{"compound": "monoclinic VNb2N3", "space_group": "C2/m, no. 12", "system": "under biaxial strain of +2% in the (001) plane", "method": "DFT (r2SCAN)", "calculated energy gap [eV]": 0.0}
{"compound": "tetragonal CuAl", "space_group": "P4/mmm, no. 123", "system": "at the lattice parameters of CuNi", "expt.": "unstrained CuAl (body-centered orthorhombic): band gap = 0 eV (metallic, no gap)", "method": "DFT (r2SCAN)", "calculated energy gap [eV]": 0.0}
{"compound": "PbSi11", "space_group": "P3m1", "method": "DFT-PBE", "calculated energy gap [eV]": 0.0}
{"compound": "beta-AlCuO2", "method": "WC", "calculated energy gap [eV]": 0.7}
{"compound": "anatase TiO2", "space_group": "I4_1/amd, no. 141", "system": "under biaxial strain of -2% in the (100) plane", "expt.": "unstrained TiO2 (anatase, I41/amd): band gap = 3.15 eV", "method": "HSEsol", "calculated energy gap [eV]": 3.6}
{"compound": "rhombohedral TiSrO3", "space_group": "R3m, no. 160", "expt.": "TiSrO3 (cubic perovskite, Pm-3m): band gap = 3.25 eV", "method": "GW (G0W0@PBE)", "calculated energy gap [eV]": 3.4}
{"compound": "orthorhombic Sn2Ni2Cu3Ag", "space_group": "Amm2, no. 38", "system": "at p = 4 GPa", "method": "DFT (LDA)", "calculated energy gap [eV]": 0.0}
{"compound": "orthorhombic Ga5InAsSb5", "space_group": "Pmm2, no. 25", "method": "DFT-PBEsol", "calculated energy gap [eV]": 0.0}
{"compound": "monoclinic ordered In2S2.5Se0.5", "space_group": "C2, no. 5", "method": "HSE06@PBE", "remark": "doubtful: the step to a band edge, which was taken from another method's bands, may not hold here", "calculated energy gap [eV]": 0.8}
{"compound": "trigonal ordered In0.5Ga0.5N", "space_group": "P3m1, no. 156", "system": "at p = 8 GPa", "expt.": "In0.5Ga0.5N (alloy, wurtzite, P63mc): band gap = 1.75 eV (film, 295 K, optical absorption)", "method": "DFT (r2SCAN)", "calculated energy gap [eV]": 0.8}
{"compound": "CaIn2Te4", "space_group": "I-4", "method": "hybrid DFT (HSE06)", "calculated energy gap [eV]": 1.7}
{"compound": "tetragonal Cr2WNbN2", "space_group": "P4/nmm, no. 129", "system": "P4/nmm configuration, 50% heteroatomic pairs", "method": "DFT-PBEsol", "calculated energy gap [eV]": 0.0}
{"compound": "hexagonal WPI", "space_group": "P-6m2, no. 187", "system": "at the lattice parameters of WPBr", "method": "DFT (LDA)", "calculated energy gap [eV]": 0.0}
{"compound": "tetragonal GaIn2P3", "space_group": "I-4m2, no. 119", "system": "under biaxial strain of -3% in the (001) plane", "method": "GW (G0W0@PBE)", "calculated energy gap [eV]": 1.6}
{"compound": "La4BiSb3", "space_group": "Pm-3m", "system": "-0.75% uniaxial strain along [001]", "method": "DFT (r2SCAN)", "calculated energy gap [eV]": 0.0}
{"compound": "CaMg2Bi2", "space_group": "P-3m1", "method": "DFT-PBEsol", "calculated energy gap [eV]": 0.6}